DFT results

DFT (PBEsol) gives CsBrCl2 (space group P63/mmc) (+2% biaxial strain in the (0001) plane) (remark: doubtful) a hole mass (harmonic mean over directions) of 2.106 m_e.
SevenNet-l3i5 (machine-learned potential) predicts that calcium hexafluorotitanate (CaTiF<sub>6</sub>) (space group R-3, No. 148) has a volume of 18.0 Å³ per atom. As measured, CaTiF6 (R-3m) has a volume of 16.99 Å³/atom (diffraction).
HSE06 hybrid DFT gives K<sub>4</sub>NiPdS<sub>4</sub> (potassium nickel palladium sulfide) (space group C2/m, No. 12) a shortest distance from Pd to its first shell of neighbours of 2.368 Å and a longest distance from Pd to its first shell of neighbours of 2.368 Å.
rev-vdW-DF2 predicts that ScAgZn<sub>4</sub> intermetallic (space group P6<sub>3</sub>mc, No. 186) has a density of states within about 0.4 eV of the Fermi level of 0.517 states/eV per atom.
DFT (PBEsol) predicts that Mg2ZnAl (space group P1) has a volume of 18.5 Å³ per atom.
PBE0 gives tetragonal CdTeMoO$_{6}$ (space group P-42$_{1}$m) a calculated smallest direct gap of 5.176 eV. In experiments on it, the band gap is 3.59 eV (tetragonal).
r2SCAN meta-GGA predicts that TiWRu3Co3 (space group P-4m2) (+2% biaxial strain in the (100) plane) has a lattice constant c of 7.538 Å, a density of 11.45 g/cm³, a mean distance to the nearest neighbour of 2.566 Å, a shortest distance from Ti to its first shell of neighbours of 2.618 Å, a longest distance from Ti to its first shell of neighbours of 2.747 Å and a strain normal to the (100) plane of -2.488 %.
DFT-LDA gives orthorhombic W3ReS4Se4 (space group Imm2, #44) a density of states within about 0.4 eV of the Fermi level of 0.206 states/eV per atom.
DFT (PBEsol) gives AlIn<sub>4</sub>P<sub>4</sub>Sb (space group Imm2, No. 44) (remark: doubtful: the gap is so narrow that the bands may be inverted) a mean electron mass of 0.05 electron masses.
DD-PBE0 gives Cs<sub>2</sub>Cu<sub>2</sub>HfSe<sub>4</sub> (cesium copper hafnium selenide) (space group C222, No. 21) a calculated band gap of 3.02 eV.
r2SCAN+D3(BJ) gives SnW2Se8 (space group P-3m1) a volume of 29.4 Å³ per atom.
HSE06+BSE gives GeBr4 (space group I-42m) a binding energy of the lowest direct exciton of 2.214 eV and an energy of the lowest bright exciton of 2.926 eV.